Computed values

crystal & space group & method & volume [A^3/atom] & experiment \\
\hline
CrPt4Ga2 & Ibam & DFT (r2SCAN) & 15.2 & - \\
Cs2GaAlTe4 & C2 & HSEsol & 40.0 & - \\
TaHf$_7$Tl$_3$Sb$_4$S$_{24}$ & P312, No. 149 & DFT (r2SCAN) & 28.7 & - \\
Ba4Au2WO6 & P-3m1 & DFT (r2SCAN) & 24.0 & - \\
Pt$_6$PdNi$_2$ & P-31m, No. 162 & DFT (r2SCAN) & 14.5 & - \\
CoTa2F12·2H2O & P-1 & r²SCAN+rVV10 & 11.9 & - \\
HfBi$_2$S$_5$ & Pnma, No. 62 & r²SCAN+rVV10 & 21.6 & - \\
Ca10Ti9H4O26 & Pm & DFT (r2SCAN) & 11.5 & - \\
sapphire (aluminum(III) oxide) & - & DFT (PBEsol) & 8.6 & volume = 8.47 Å³/atom (diffraction) \\
Cu7Ge2 & P21/m & DFT (r2SCAN) & 12.2 & - \\
Cs$_6$SiTeF$_8$ & Fm-3m, No. 225 & r²SCAN+rVV10 & 24.6 & - \\
monoclinic InVO4 & C2/m & r²SCAN+rVV10 & 13.7 & InVO4 (Cmcm): volume = 13.53 Å³/atom (diffraction) \\
Al$_{22}$Ca$_3$N$_{24}$ & P-3m1, No. 164 & DFT (r2SCAN) & 11.1 & - \\
Zn$_2$Mn$_6$BN & Fm-3m, No. 225 & DFT (r2SCAN) & 12.8 & - \\
hexagonal iron monogermanide & - & DFT (r2SCAN) & 14.7 & FeGe (P213): volume = 12.89 Å³/atom (diffraction) \\
Ir$_5$Ge$_3$ & Pbam, No. 55 & DFT (r2SCAN) & 14.7 & - \\
Ti$_4$Pt$_2$N$_3$ & P-3m1, No. 164 & DFT (r2SCAN) & 11.6 & - \\
Hf2Po & C2/m & DFT (r2SCAN) & 27.5 & - \\
Ta$_2$ZnF$_{12}$ & R-3, No. 148 & r²SCAN+D4 & 13.5 & - \\
Hf$_4$In$_2$N$_3$ & R-3m, No. 166 & DFT (r2SCAN) & 15.4 & - \\
PdPt3Sn4S4 & Pca21 & r²SCAN+rVV10 & 19.3 & - \\
CaCs$_7$Te$_5$F$_{23}$ & P-1, No. 2 & r²SCAN+rVV10 & 20.9 & - \\
In$_4$Pt$_2$Zr$_5$ & Cmmm, No. 65 & DFT (r2SCAN) & 20.9 & - \\
Al$_4$CoBa & Pmma, No. 51 & DFT (r2SCAN) & 20.5 & - \\